Computed values

Calculations on a neutral Y antisite on the In site (Y_In) in Y3InP4 [Pm-3m] (32-atom cell) with optB88-vdW yield a density of states within about 0.4 eV of the Fermi level of 0.169 states/eV per atom.
Calculations on L10 CoPt [P4/mmm] with r2SCAN yield a density of states within about 0.4 eV of the Fermi level of 0.829 states/eV per atom, a spin polarisation near the Fermi level of -67.96 % and a largest spin moment on one atom of 2.198 μB. Experimentally, it has an ordered moment of 1.7 μB (for Co, on a powder).
Calculations on a neutral Nb antisite on the Mo site (Nb_Mo) (site 2 of 3) in NbMo3S8 [Pmm2] (24-atom cell) with r2SCAN (remark: doubtful) yield a density of states within about 0.4 eV of the Fermi level of 0.338 states/eV per atom.
With r2SCAN, we obtain for Zn on the Si site (Zn_Si) in CaGeSi [Cm] (1 in 12) (remark: doubtful: the average over energy may be far from the value at the Fermi level itself, and can even change the other way) a density of states within about 0.4 eV of the Fermi level of 0.135 states/eV per atom.
With r2SCAN, we obtain for Ti2HfMoC4 [P2/m] a density of states within about 0.4 eV of the Fermi level of 0.339 states/eV per atom.
With LDA, we obtain for the neutral In vacancy (V_In) in InAlNSb [R3m] (28-atom cell) a density of states within about 0.4 eV of the Fermi level of 0.203 states/eV per atom.
With r2SCAN, we obtain for the neutral Mg vacancy (V_Mg) (next to 4 Ga, 4 K and 6 Mg) in K2Mg3Ga3 [R3m] (32-atom cell) a density of states within about 0.4 eV of the Fermi level of 0.337 states/eV per atom.
With WC, we obtain for a neutral Ru vacancy in L12 NbRu3 [Pm-3m] (32-atom cell) a density of states within about 0.4 eV of the Fermi level of 1.119 states/eV per atom.